Simulation summary

Task: estimate the LAK result for a two-dimensional crystal of 1T-VBr2 (2 layers) (remark: not the ground state).
Answer: ionisation energy 5.39 eV

Q: What does PBEsol give for K substituting for Cs in CsBF4 (Pnma) (1 in 4)?
A: The calculated max. energy gap near EF is 7.779 eV and the calculated electronic gap between occupied and empty levels is 7.779 eV.

Q: What does BEEF-vdW give for the (10-11) face of Co2AgSn4 (R-3m, no. 166) (10.7 Å film) (remark: doubtful: it includes the strain energy of another functional's geometry)?
A: The surface formation energy is 0.85 J/m2.

Q: What does r²SCAN give for Li2PtAl (F-43m)?
A: The a-axis lattice constant is 6.014 angstrom, the crystal density is 7.206 g/cc, the mean nearest-neighbour (NN) spacing is 2.604 angstrom and the shortest interatomic contact is 2.604 angstrom.
Experiment gives it a = 5.996 Å (diffraction).

Q: What does r²SCAN give for the neutral Pt self-interstitial (Pt(i)) in Hf2PtAl2 (P4/mbm, no. 127) (40-atom cell)?
A: The largest displacement of a host atom is 1.206 angstrom.

Q: What does HSE06 give for marcasite-type RuN2?
A: The heat of formation is 0.35 eV/atom.

Task: estimate the r²SCAN result for the (11-20) face of Ru2IrCo (P-6m2, no. 187) (6.7 Å film).
Answer: surface formation energy 2.96 J/m2

Task: estimate the optPBE-vdW result for the (001) face of CoRuP2 (P21/m, no. 11) (17.3 Å film).
Answer: DOS within ~0.2 eV of EF 0.478 states/eV per atom

Task: estimate the HSE06 result for the neutral As self-interstitial (As(i)) in InAl5As6 (C2, no. 5) (48-atom cell).
Answer: largest displacement of a host atom 1.261 angstrom

Task: estimate the PBEsol result for the (010) face of ordered Cs0.5K0.5C (Pnma, no. 62) (8.8 Å film).
Answer: conduction band minimum below the vacuum level 0.85 eV

Task: estimate the PBEsol result for Al at the Mn position (Al(Mn)) in BaMn2PAs (I4mm, no. 107) (1 in 10).
Answer: near-EF spin polarization -16.01 %, net spin magnetisation per cell 14.68 Bohr magnetons and maximum local spin moment 1.958 Bohr magnetons

Task: estimate the LDA (VWN) result for Fe5Ge3 (Im-3m, no. 229).
Answer: DOS within ~0.4 eV of EF 0.851 states/eV per atom, near-EF spin polarization 11.52 % and maximum local spin moment 2.427 Bohr magnetons
When Fe5Ge3 (B8_2, P63/mmc) is measured, the ordered moment is 1.3 μB (for Fe, 0 K, 2a site).